Computed values

1. tetragonal BaTiO3 [P4mm]: PET-OMat-S (machine-learned potential) (remark: without LO-TO splitting) maximum zone-center phonon frequency (no LO-TO splitting) 576 cm^-1 [measured: highest zone-centre phonon = 515 cm⁻¹ (single crystal, Raman)]
2. tantalum monophosphide (TaP) [P$\bar{6}$m2]: PET-MAD-S 1.6 (machine-learned potential) (remark: without LO-TO splitting) maximum zone-center phonon frequency (no LO-TO splitting) 357 cm^-1 [measured: TaP (non-centrosymmetric body-centred tetragonal (NbAs type), I41md): highest zone-centre phonon = 410.9 cm⁻¹ (single crystal, 300 K, polarized micro-Raman)]